Mg3CdS2Se2 (#156) by PET-OMAD-S (machine-learned potential) => shear modulus (Hill average) 14.23 GPa, Young's modulus (Hill average) 39.09 GPa, elastic constant C11 71.85 GPa, elastic constant C12 45.25 GPa, elastic constant C13 37.60 GPa, elastic constant C33 79.74 GPa
TaSi3C2Ge2 (#8) by MACE-MPA-0 (machine-learned potential) => shear modulus (Hill average) 45.49 GPa, Young's modulus (Hill average) 119.9 GPa, Poisson's ratio (Hill average) 0.318, longitudinal speed of sound in a polycrystal 5.187 km/s, transverse speed of sound in a polycrystal 2.682 km/s, elastic Debye temperature 368.6 K
Pb3NAs (Pnma) by PET-OMat-S (machine-learned potential) (remark: doubtful: it relaxed to a cell whose proportions differ from the given one's by over 8%) => shear modulus (Hill average) 8.86 GPa, Young's modulus (Hill average) 25.20 GPa, Poisson's ratio (Hill average) 0.422, longitudinal speed of sound in a polycrystal 2.639 km/s, transverse speed of sound in a polycrystal 0.968 km/s, elastic Debye temperature 112.0 K
indium gallium arsenide (InGa4As5) (#160) by GFN1-xTB (tight binding) => shear modulus (Hill average) 26.46 GPa, Young's modulus (Hill average) 68.92 GPa, elastic constant C11 97.08 GPa, elastic constant C12 39.47 GPa, elastic constant C13 35.18 GPa, elastic constant C33 110.0 GPa
Li2TaPO6 (R3) by PET-OMat-S (machine-learned potential) => shear modulus (Hill average) 133.1 GPa, Young's modulus (Hill average) 317.9 GPa, elastic constant C11 326.3 GPa, elastic constant C12 48.67 GPa, elastic constant C13 118.5 GPa, elastic constant C33 350.5 GPa
Ga8Te2Se5S (#156) by PET-MAD-S 1.6+D3(BJ) (machine-learned potential) => shear modulus (Hill average) 19.35 GPa, Young's modulus (Hill average) 48.23 GPa, elastic constant C11 91.97 GPa, elastic constant C12 23.82 GPa, elastic constant C13 10.25 GPa, elastic constant C33 40.21 GPa
TaNSe (#14) by MACE-MPA-0 (machine-learned potential) => shear modulus (Hill average) 61.23 GPa, Young's modulus (Hill average) 157.7 GPa, Poisson's ratio (Hill average) 0.288, longitudinal speed of sound in a polycrystal 4.487 km/s, transverse speed of sound in a polycrystal 2.449 km/s, elastic Debye temperature 330.8 K
LiScF4 (R-3m) by PBE => shear modulus (Hill average) 23.72 GPa, Young's modulus (Hill average) 63.33 GPa, elastic constant C11 136.8 GPa, elastic constant C12 55.00 GPa, elastic constant C13 36.88 GPa
yttrium gallium aluminum nitride (YGaAlN3) (#8) by PET-MAD-S 1.6+D3(BJ) (machine-learned potential) => shear modulus (Hill average) 75.33 GPa, Young's modulus (Hill average) 197.2 GPa
D022 Al3Ti by EAM (force field) (remark: doubtful: it relaxed to a cell whose proportions differ from the given one's by over 8%) => shear modulus (Hill average) 49.75 GPa, Young's modulus (Hill average) 130.3 GPa, elastic constant C11 169.5 GPa, elastic constant C12 98.76 GPa, elastic constant C13 89.23 GPa, elastic constant C33 139.9 GPa; vs lab value: shear modulus = 93 GPa (tI8, polycrystal, average of single-crystal constants), Young's modulus = 217 GPa, C11 = 217.7 GPa (tetragonal, single crystal), C12 = 57.7 GPa (tetragonal, single crystal), C13 = 45.5 GPa (tetragonal, single crystal), C33 = 217.5 GPa (tetragonal, single crystal)
BAl2P2As (#44) by PET-MAD-S 1.6 (machine-learned potential) => shear modulus (Hill average) 61.30 GPa, Young's modulus (Hill average) 150.5 GPa
Cd4S2SeTe (#156) by MACE-MPA-0 (machine-learned potential) => shear modulus (Hill average) 13.42 GPa, Young's modulus (Hill average) 36.28 GPa, elastic constant C11 57.81 GPa, elastic constant C12 33.13 GPa, elastic constant C13 28.67 GPa, elastic constant C33 71.62 GPa
chalcopyrite MgSiN2 by SevenNet-0 (machine-learned potential) => shear modulus (Hill average) 87.01 GPa, Young's modulus (Hill average) 223.6 GPa, elastic constant C11 280.4 GPa, elastic constant C12 115.8 GPa, elastic constant C13 148.9 GPa, elastic constant C33 188.9 GPa; vs lab value: MgSiN2 (Pna21): shear modulus = 113 GPa (powder), Young's modulus = 281 GPa (powder)
tantalum niobium antimonide (TaNb3Sb4) (#8) by MACE-MPA-0+D3(BJ) (machine-learned potential) => shear modulus (Hill average) 73.57 GPa, Young's modulus (Hill average) 192.6 GPa, highest zone-centre vibration of the computed cell 252.5 cm⁻¹, energy relative to the Pmm2 order 3.777 meV/atom
molybdenum vanadium carbide (MoVC2) (#166) by PET-OMat-S (machine-learned potential) => shear modulus (Hill average) 183.6 GPa, Young's modulus (Hill average) 454.1 GPa, elastic constant C11 521.2 GPa, elastic constant C12 152.4 GPa, elastic constant C13 185.0 GPa, elastic constant C33 502.4 GPa
CuPt-ordered AlInP2 by PBEsol => shear modulus (Hill average) 37.97 GPa, Young's modulus (Hill average) 97.59 GPa, elastic constant C11 133.6 GPa, elastic constant C12 50.36 GPa, elastic constant C13 42.34 GPa
Mo4Ag (Fmmm) by PET-MAD-S 1.6 (machine-learned potential) => shear modulus (Hill average) 42.76 GPa, Young's modulus (Hill average) 118.6 GPa
Ca-Yb compound CaYb (#59) by PBEsol => shear modulus (Hill average) 8.14 GPa, Young's modulus (Hill average) 21.00 GPa
barium tin oxide (BaSnO3) (#221), with the lattice vectors of BaFeO3 by r2SCAN => shear modulus (Hill average) 150.5 GPa, Young's modulus (Hill average) 386.6 GPa, elastic constant C11 542.8 GPa, elastic constant C12 177.2 GPa, elastic constant C44 132.1 GPa; vs lab value: unstrained BaSnO3 (cubic, Pm-3m): shear modulus = 99.9 GPa (ceramic, 298 K, about 95% dense), Young's modulus = 244 GPa (ceramic, 298 K, about 95% dense)
cesium barium iodide (CsBaI3) (#221) by PBE => shear modulus (Hill average) 4.41 GPa, Young's modulus (Hill average) 11.69 GPa, elastic constant C11 27.59 GPa, elastic constant C12 3.02 GPa, elastic constant C44 1.84 GPa
MgCoO2 (R-3m) by PET-OMat-S (machine-learned potential) => shear modulus (Hill average) 102.3 GPa, Young's modulus (Hill average) 248.3 GPa, elastic constant C11 289.4 GPa, elastic constant C12 78.02 GPa, elastic constant C13 66.37 GPa, elastic constant C33 300.8 GPa
Fe3Pt2Pd3 (P-4m2) by PET-OMat-S (machine-learned potential) => shear modulus (Hill average) 62.29 GPa, Young's modulus (Hill average) 163.0 GPa, elastic constant C11 189.0 GPa, elastic constant C12 130.4 GPa, elastic constant C13 109.7 GPa, elastic constant C33 201.3 GPa
defect chalcopyrite Ga2CdS4 by PBE => shear modulus (Hill average) 21.52 GPa, Young's modulus (Hill average) 54.16 GPa, elastic constant C11 55.53 GPa, elastic constant C12 24.59 GPa, elastic constant C13 30.52 GPa
cubic SrTiO3 (Pm-3m), at 4.5 GPa by rVV10 => shear modulus (Hill average) 117.8 GPa, Young's modulus (Hill average) 293.9 GPa, elastic constant C11 355.9 GPa, elastic constant C12 112.7 GPa, elastic constant C44 115.4 GPa; vs lab value: SrTiO3 (Pm-3m) at ambient pressure: Young's modulus = 285 GPa, C11 = 318 GPa (single crystal); SrTiO3 (cubic perovskite, Pm-3m) at ambient pressure: C12 = 104 GPa (resonant ultrasound spectroscopy); SrTiO3 (cubic, Pm-3m) at ambient pressure: C44 = 121.5 GPa (single crystal, 298 K); SrTiO3 (perovskite, cubic, Pm-3m) at ambient pressure: shear modulus = 116.78 GPa (298 K, Hill average of single-crystal constants, ultrasonic pulse)
osmium selenide (OsSe2) (#58) by PBEsol => shear modulus (Hill average) 98.10 GPa, Young's modulus (Hill average) 245.1 GPa
Co-Cu compound CoCu2 (#139) by PET-OMat-S (machine-learned potential) => shear modulus (Hill average) 54.73 GPa, Young's modulus (Hill average) 147.4 GPa, elastic constant C11 276.2 GPa, elastic constant C12 78.61 GPa, elastic constant C13 132.9 GPa, elastic constant C33 201.6 GPa
zinc-blende BeTe by PET-OMAD-S (machine-learned potential) => shear modulus (Hill average) 38.35 GPa, Young's modulus (Hill average) 94.35 GPa, elastic constant C11 94.39 GPa, elastic constant C12 40.23 GPa, elastic constant C44 48.42 GPa, Poisson's ratio (Hill average) 0.230; vs lab value: BeTe (F-43m): C11 = 89 GPa (film, Raman frequencies of folded acoustic phonons)
Co-Al compound CoAl3 (#166) by PET-OMat-S (machine-learned potential) => shear modulus (Hill average) 51.28 GPa, Young's modulus (Hill average) 132.0 GPa, elastic constant C11 167.3 GPa, elastic constant C12 76.43 GPa, elastic constant C13 60.22 GPa, elastic constant C33 200.9 GPa
Hg6S2Se3Te (#156) by MACE-MPA-0 (machine-learned potential) => shear modulus (Hill average) 13.18 GPa, Young's modulus (Hill average) 35.64 GPa, elastic constant C11 57.94 GPa, elastic constant C12 33.63 GPa, elastic constant C13 27.28 GPa, elastic constant C33 70.12 GPa
Co-Ni-Fe compound Co2NiFe (#139) by PET-OMat-S (machine-learned potential) => shear modulus (Hill average) 83.33 GPa, Young's modulus (Hill average) 215.0 GPa, elastic constant C11 232.6 GPa, elastic constant C12 149.9 GPa, elastic constant C13 135.8 GPa, elastic constant C33 229.1 GPa
GeSnS3Se (#156) by PET-OMat-S+D3(BJ) (machine-learned potential) => shear modulus (Hill average) 21.46 GPa, Young's modulus (Hill average) 54.77 GPa, elastic constant C11 120.3 GPa, elastic constant C12 46.12 GPa, elastic constant C13 15.72 GPa, elastic constant C33 39.39 GPa
Mn-Fe-Pt-Ni compound MnFe2Pt4Ni5 (#47) by PET-OMat-S (machine-learned potential) => shear modulus (Hill average) 87.89 GPa, Young's modulus (Hill average) 226.2 GPa, Poisson's ratio (Hill average) 0.287, longitudinal speed of sound in a polycrystal 4.706 km/s, transverse speed of sound in a polycrystal 2.573 km/s, elastic Debye temperature 364.0 K